DFT results

At the HSE06@PBE level, a slab cut parallel to the (10-10) plane of cadmium(II) telluride (CdTe) (~12 Å thick, outermost Te replaced by S) shows a computed smallest direct gap of 1.778 eV.
At the PBE level, a Sb4SeTe5(010) slab (No. 8) (slab thickness = 8.5 Å) shows a computed smallest direct gap of 1.036 eV.
According to LDA, a HfSnS4(110) slab (No. 74) (slab thickness = 5.2 Å) has a computed smallest direct gap of 1.087 eV.
According to PBEsol, a CuPt-ordered In2PAs(11-20) slab (slab thickness = 8.5 Å) has a computed smallest direct gap of 1.061 eV.
In experiments on V2O5 (Pmmn), the smallest direct gap is 2.3 eV (powder, diffuse reflectance). At the LDA level, orthorhombic divanadium pentoxide (No. 59) (remark: doubtful: it relaxed to a cell whose proportions differ from the given one's by over 8%) shows a computed smallest direct gap of 1.826 eV.
According to HSEsol, SnGeSb4Te8 (No. 12) (remark: doubtful: the step to a band edge, which was taken from another method's bands, may not hold here) has a computed smallest direct gap of 0.285 eV.
In experiments on bulk SnO2 (P42/mnm), the band gap is 3.6 eV (300 K, optical). At the HSE06@PBE level, a (0001)-oriented surface of tin(IV) oxide (SnO2) (No. 154) (slab thickness = 8.5 Å) shows a computed smallest direct gap of 3.366 eV.
At the HSE06@PBE level, a RbKGeF6(11-20) slab (No. 156) (slab thickness = 11.7 Å) shows a computed smallest direct gap of 7.600 eV.
Measurements on GaSe (P63/mmc) find a smallest direct gap of 1.97 eV (powder, diffuse reflectance). At the rev-vdW-DF2 level, beta-gallium monoselenide shows a computed smallest direct gap of 0.715 eV.
Experiment gives bulk Ge2SSe (alloy, Pnma) a smallest direct gap of 1.38 eV (polarised absorption and photoreflectance). According to HSE06@PBE, a two-dimensional structure of Ge2SSe (No. 11) (2 layers thick) has a computed smallest direct gap of 1.835 eV.
At the HSE06@PBE level, a zinc-blende SiGe(110) slab (3.9-Å-thick slab passivated with hydrogen) shows a computed smallest direct gap of 2.863 eV.
According to HSE06, the (11-20) surface of CdHgSSe (R3m) (4.3 Å film) has a computed smallest direct gap of 2.418 eV.